Simulation summary

Crystal  Symmetry  Case  Method  Remark  Result  measured
fluorite-type cobalt disilicide  -  -  r2SCAN+D4  -  formation energy -0.44 eV/atom  formation enthalpy -23.6 kcal/mol, or -0.341 eV/atom (CaF2 type, 298 K)
layered LiCoO2  R-3m  -  HSE  -  bulk modulus 167 GPa  bulk modulus 149.2 GPa
orthorhombic caesium tetrachlorocuprate  Pnma, No. 62  -  AM05  -  volume 34.3 Å³/atom  volume 32.86 Å³/atom (diffraction)
calcium magnesium orthosilicate olivine  -  -  PET-OMAD, Reuss's bound at 300 K, on a structure that the potential relaxed and DFT didn't  -  bulk modulus 98 GPa  bulk modulus 113 GPa (olivine, single crystal, 300 K, isothermal, K' fixed at 4, natural sample with minor Fe, high-pressure X-ray diffraction)
orthopyroxene-type manganese metagermanate  -  -  revPBE+D3  D3 may have made this false  formation energy -1.57 eV/atom  -
akermanite dicalcium magnesium disilicate  -  -  RPBE  -  isotropic shear modulus 26.7 GPa; isotropic Young's modulus 71.5 GPa; isotropic Poisson's ratio 0.341; elastic constant C11 123 GPa; elastic constant C12 80.7 GPa; elastic constant C13 35.8 GPa  C11 175 GPa (295 K, piezoelectric resonance), C13 66 GPa (295 K, piezoelectric resonance)
cubic BST 50/50  Fm-3m, No. 225  at the r²SCAN equilibrium geometry  LAK  -  calculated least direct gap 2.35 eV  BaSrTi2O6 (alloy, Pm-3m): smallest direct gap 3.96 eV (film, optical transmittance)
monoclinic tetrachlorotitanium  P21/c, No. 14  -  r2SCAN+D3  -  formation energy -1.86 eV/atom  -
Rb4Ge(P2Se6)2  Pca21  -  HSE06+D3  -  calculated band gap 2.22 eV  Rb4Ge(P2Se6)2 (orthorhombic): band gap 2.0 eV
monoclinic gallium monotelluride  C2/m, No. 12  -  vdW-DF3-opt2  without LO-TO splitting  highest zone-center phonon frequency 270 cm-1  highest zone-centre phonon 280 cm⁻¹ (monoclinic layered, 300 K, Raman spectroscopy)
beta-FeB  Pnma  -  B3LYP  -  net magnetic moment 1.41 μB/atom  saturation moment per atom 0.56 μB (FeB type, bulk magnetic measurements)
Zn2MoO4(SeO3)  P21  -  vdW-DF2  -  volume 15.3 Å³/atom  volume 13.87 Å³/atom (293 K, diffraction)
monoclinic dicesium carbonate  P21/c, No. 14  -  r2SCAN+D4  -  volume 20.9 Å³/atom  volume 21.21 Å³/atom (diffraction)
Ba3ZnSb2O9  P63/mmc  -  HSE  -  formation energy -2.14 eV/atom  -
antifluorite dilithium sulfide  Fm-3m, No. 225  -  PBE0  -  calculated least direct gap 6.08 eV  -
C15 Al2Sc  -  -  DFT-LDA  -  volume 17.2 Å³/atom  -
FeOCl  Pmmn  -  r2SCAN+D4  -  elastic constant C33 29.7 GPa; elastic constant C44 11.4 GPa; elastic constant C66 56.1 GPa  -
scheelite strontium tungsten oxide  I41/a, No. 88  -  B3LYP  of the electrons alone, at long wavelengths  refractive index 1.77; birefringence 0.00365  refractive index 1.8696 (scheelite, at 546.1 nm, in the basal plane)
Eu3In2P4  Pnnm  -  revPBE  -  formation energy -0.86 eV/atom  -
trinickel diborate kotoite  -  -  HSE  -  static dielectric constant 7.4  -
orthorhombic TaTlS3  Pnma, No. 62  at the r²SCAN equilibrium geometry  HSE06 with spin-orbit coupling  -  calculated least direct gap 1.12 eV  band gap 0.78 eV (chain structure of edge-sharing double octahedra, powder, optical measurement)
zinc-blende ZnS  F-43m  on the r2SCAN structure  GGA-PBEsol  on the structure from r²SCAN  electronic permittivity 6.10  electronic permittivity 5.13
tetragonal sodium tetrahydridoborate  P42/nmc, No. 137  -  r2SCAN+rVV10  -  isotropic shear modulus 13.3 GPa; isotropic Young's modulus 33.7 GPa; isotropic Poisson's ratio 0.266  -
B2 TiNi  Pm-3m  -  r2SCAN-L  -  formation energy -0.33 eV/atom  formation enthalpy -68 kJ/mol (B2)
monoclinic calcium gadolinium oxoborate  Cm, No. 8  -  DFT-LDA  -  bulk modulus 116 GPa  -
KSi2P3  C2/c  -  r2SCAN-L  -  formation energy -0.41 eV/atom  -
hcp elemental magnesium  P63/mmc, No. 194  -  optB86b-vdW  -  elastic constant C33 62.0 GPa; elastic constant C44 17.4 GPa; elastic constant C66 16.8 GPa  C33 61.35 GPa (single crystal, 300 K), C44 17 GPa (hexagonal, single crystal, 298 K, adiabatic), C66 16.9 GPa (hexagonal, single crystal, 298 K)
rhombohedral rubidium chlorate  R3m, No. 160  -  revPBE  it relaxed far from the starting structure  lattice constant a 6.142 Å; lattice constant c 10.680 Å  a = 6.092, c = 8.173 Å (KBrO3 type)
hexagonal Pb3Sc5  P63/mcm, No. 193  -  optB88-vdW  -  volume 24.2 Å³/atom  volume 23.90 Å³/atom (diffraction)
B2 RhSc  Pm-3m, No. 221  -  LAK  -  lattice constant a 3.255 Å  a = 3.204 Å (CsCl type)
HgCdSBr  Cmmm  -  revPBE  -  formation energy -0.46 eV/atom  -
orthorhombic PtLa  Cmcm, No. 63  -  HSE  -  lattice constant a 3.965 Å; lattice constant b 11.751 Å; lattice constant c 4.343 Å  a = 3.974, b = 11.037, c = 4.558 Å (on the paper's own axes)